DFT results

formula & space group & system & functional & remark & result & measured \\
\hline
Mg2Cd2ZnHgTe6 & C2 & biaxial ε∥ = -0.5%, (100) plane & DFT-r2SCAN & - & longest Cd–X distance (X = first-shell neighbor) 2.835 angstrom; ε⊥ (normal to the (100) plane) 0.647 % & - \\
SnGe2N4 & Pm & under uniaxial strain of -1.5% in the [100] direction & DFT-PBE & - & volume per atom 13.9 Å³/atom & - \\
NbRh & P4/mmm & - & DFT-PBEsol & - & volume per atom 15.3 Å³/atom & volume = 15.38 Å³/atom (diffraction) \\
NiAgIn2 & C2/m & - & DFT-PBEsol & - & computed bandgap 0.00 eV & - \\
CdZnS2 & P3m1 & - & DFT-PBEsol & - & ρ_calc 4.601 g/cm^3; mean nearest-neighbour distance 2.371 angstrom; length of lattice vector a 3.932 angstrom; lattice parameter c 6.519 angstrom; average of the 4 shortest interatomic distances from the S site 2.423 angstrom & - \\
Mg2HfGeO6 & R3 & - & MACE-MPA-0 (machine-learned potential) & - & stiffness matrix element C44 68.25 GPa; Hill-averaged Poisson ratio 0.266; polycrystalline longitudinal elastic wave velocity vl 6.412 km s⁻¹; vt (polycrystal) 3.618 km s⁻¹; Debye temperature ΘD from the average sound velocity 540.8 K & - \\
Nb3Co3SnGeSi2 & Pm & +2% uniaxial strain along [100] & PET-OMAD-S (machine-learned potential) & - & volume per atom 15.3 Å³/atom & - \\
InTe (indium monotelluride) & R3m & ε_biax = +2.4% in the (0001) plane, all other strains zero & HSE06@PBE & doubtful: the gap is so narrow that the bands may be crossed or inverted & computed direct band gap 0.090 eV & unstrained InTe (I4/mcm): band gap = 0.22 eV (polycrystal, optical absorption) \\
CuPt-ordered GaAlAs2 & - & at a pressure of 1.5 GPa & DFT-PBE & - & length of lattice vector a 4.030 angstrom; lattice parameter c 19.73 angstrom; ρ_calc 4.425 g/cm^3; mean nearest-neighbour distance 2.466 angstrom; shortest bond length from Al to its first coordination sphere 2.463 angstrom; longest Al–X distance (X = first-shell neighbor) 2.465 angstrom & - \\
WSbI & P-6m2 & at 3 GPa & rev-vdW-DF2 & - & DOS within ~0.2 eV of EF 0.882 states/eV per atom & - \\
Sn6SSe5 & C2/m & - & r2SCAN+rVV10 & doubtful: it includes the strain energy of another functional's geometry & formation energy per atom -0.45 eV per atom & - \\
In2GaAlN4 & Ama2 & - & HSE06@PBE & - & computed bandgap 1.73 eV & - \\
Pt7Au & Fm-3m & - & PET-OMat-S (machine-learned potential) & - & lowest ω_opt(Γ) (< 0 if imaginary) 73.93 1/cm & - \\
Y6AlGaN8 & C2/m & - & DFT (LDA) & - & average of the 6 shortest interatomic distances from the Al site 2.193 angstrom & - \\
Mg3ZnO4 & Pmmm & - & HSE06@PBE & - & computed bandgap 4.65 eV & - \\
NaGe2 & P-3m1 & - & DFT-PBE & - & DOS within ~0.2 eV of EF 0.471 states/eV per atom; ⟨vF⟩ 4.961 10⁵ m/s; modulus of rigidity (Hill average) 15.22 GPa; VRH-averaged elastic modulus E 39.17 GPa; stiffness matrix element C11 85.82 GPa; stiffness matrix element C12 24.80 GPa & - \\